DFT results

Within PBEsol against the same structure, cubic barium titanium oxide [No. 221] (compare: structure) is found to have an energy in PBEsol above the lower structure in its try's report of 4 meV per atom. Within r²SCAN, molybdenum borosilicide T2 phase is found to have a volume of 12.6 Å³/atom. In the lab, it shows a volume of 12.46 Å³/atom (diffraction). Within r²SCAN, a Mg<sub>2</sub>Au(012) slab [No. 62] is found to have a surface energy of 1.00 J/m2. Within r²SCAN, Cs<sub>4</sub>CdZnO<sub>4</sub> [No. 18] is found to have a volume of 23.2 Å³/atom. The (311) surface of Sc2RePt [Fm-3m] was studied in r2SCAN+rVV10, where its work function equals 3.50 eV. Within r2SCAN+rVV10, Cs4PdPtC4 [P-3m1] is found to have a formation energy of -0.10 eV/atom. GaP, doped with 10^18.3 cm⁻³ Zn, grown at 475 °C with anion share 0.33 and 10^−1 bar of hydrogen, annealed at 475 °C was studied in VASP (PBEsol with hybrid band edges), where its log10 of the holes per cm³ equals 17.60, its log10 of the solubility per cm³ equals 17.61 and its supersaturation equals 0.0926 eV. a 10 µm, 2×10¹⁵ cm⁻³ doped 2H-BP drift layer was studied in PBE electron-phonon scattering with PBE bands corrected to HSE06, in an energy-diffusion equation, where its electrons' drift velocity at breakdown equals 1.05 10⁷ cm/s. Within HSE (25% exact exchange, 33% in cubic BN) defect energies in mass action, 1700 °C-grown diamond (C) B-doped to 10^19.9 cm⁻³ is found to have a log10 of the holes per cm³ of 18.57, a log10 of the solubility per cm³ of 19.82 and a supersaturation of 0.0568 eV. Within r2SCAN, for its lowest face, YCu2TlP2 [P-3m1] is found to have a surface energy of 0.24 J/m² and a work function of 3.69 eV. Ca<sub>26</sub>PdS<sub>27</sub> [No. 139] was studied in r²SCAN, where its formation energy equals -2.35 eV/atom. CeRh<sub>3</sub>B [No. 221] was studied in r²SCAN (remark: the magnetic order is undecided), where its net magnetic moment equals 0.04 μB/atom. Cu<sub>5</sub>Zn<sub>3</sub>S<sub>6</sub> [No. 8] was studied in r²SCAN, where its volume equals 17.2 Å³/atom. Within r2SCAN+rVV10, TlBiO<sub>2</sub> [No. 15] (remark: no self-trapped carrier was found) is found to have an electron self-trapping energy of 0.00 eV. Within r²SCAN, SrCdOS [P63mc] is found to have a density of 4.77 g/cm³, an energy above competing phases of -18 meV/atom and a cohesive energy of 4.08 eV/atom. Within r2SCAN+rVV10, the (110) surface of K2Zn3O4 [C2/c] (another cut) is found to have a surface energy of 1.14 J/m2.